| Compound | Symmetry | Case | Method | Remark | Result | measured |
|---|---|---|---|---|---|---|
| tetragonal Ba5 Bi2 O1 Te1 | P4/mmm | - | MACE-MPA-0 (machine-learned potential) | without LO-TO splitting | highest Γ-point phonon frequency 155 cm^-1 | - |
| monoclinic Al1 B1 Ga1 In1 P4 | Pm | uniaxial [001] strain of -1.2% | HSE06 | - | d_max from P to its first coordination shell 2.505 angstrom; average lateral strain 0.318 % | - |
| Al3PAs2 | P3m1 | - | GFN1-xTB (tight binding) | - | cell volume per atom 21.5 Å^3/atom | - |
| B1 CaSe | - | uniaxial [111] strain of +1.5% | LDA | - | calculated electronic band gap 1.68 eV | unstrained CaSe (Fm-3m): band gap 3.85 eV |
| tetragonal Mg1 S5 Sr4 | I4/mmm | - | PET-MAD-S 1.6 (machine-learned potential) | - | lowest zone-center optical phonon frequency (negative if imaginary) -146.3 cm^-1 | - |
| tetragonal La1 O4 P1 | I41/a | - | HSE06 | - | elastic tensor component C13 105.3 GPa; elastic tensor component C33 195.4 GPa; elastic tensor component C44 50.55 GPa; Poisson's ratio from the Hill-averaged bulk and shear moduli 0.359; aggregate compressional wave velocity VP 6.260 km s⁻¹; transverse sound velocity vt of the polycrystalline aggregate 2.936 km s⁻¹ | La1 O4 P1 (monazite, P21/c): Poisson's ratio 0.28 |
| cubic Cu2 Si1 Ti1 | F-43m | - | PBEsol | - | near-Fermi-level density of states (DOS, window half-width ≈ 0.2 eV) 0.563 states/eV per atom; average Fermi velocity 3.253 10⁵ m/s; Voigt–Reuss–Hill shear modulus 31.13 GPa; E_Hill 87.51 GPa; elastic tensor component C11 185.3 GPa; elastic tensor component C12 138.5 GPa | - |
| tetragonal B1 Li2 S4 Sc1 | I-4 | at the lattice parameters of Li2AlBS4 | DD-RSH-CAM | - | calculated electronic band gap 4.11 eV | - |
| orthorhombic Ge1 O5 Sc2 | Cmc21 | at the lattice parameters of Sc2SiO5 | r²SCAN | - | lowest zone-center optical phonon frequency (negative if imaginary) 83.29 cm^-1 | - |
| rhombohedral O4 Sr1 Te1 | R-3m | - | QSGW | - | calculated electronic band gap 2.17 eV | - |
| orthorhombic Cu2 Ge1 Se2 Te1 | Imm2 | - | PBEsol | - | cell volume per atom 22.7 Å^3/atom | - |
| monoclinic Mg1 O6 V2 | C2/m | - | AM05 | - | formation energy -2.57 eV atom⁻¹ | formation enthalpy -2200 kJ/mol (298 K, Kubaschewski's thermochemical tables) |
| PbCrF6 | R-3m | - | PBEsol | - | net magnetization 0.25 μB/atom | - |
| ZrSe2Cl2 | C2/m | - | r2SCAN+D3(BJ) | - | a 6.473 angstrom; lattice parameter b 12.22 angstrom; lattice parameter c 6.793 angstrom; density 4.273 g/cm3; ⟨dNN⟩ 2.462 angstrom; lattice parameter β (conventional cell) 112.2 deg | - |
| rhombohedral La1 N2 Sc1 | R3m | - | r²SCAN | - | calculated electronic band gap 0.16 eV | - |
| CaInAuAl | Cmc21 | - | rev-vdW-DF2 | - | near-Fermi-level density of states (DOS, window half-width ≈ 0.2 eV) 0.345 states/eV per atom | - |